According to DFT-LDA, hexagonal gallium(II) sulfide (applied [1-100]–[0001] shear of +1.2%) (remark: without LO-TO splitting) has a top zone-centre optical mode of 369 cm^-1. Measurements on unstrained GaS (hexagonal layered, P63/mmc) find a highest zone-centre phonon of 360 cm⁻¹ (300 K, Raman spectroscopy).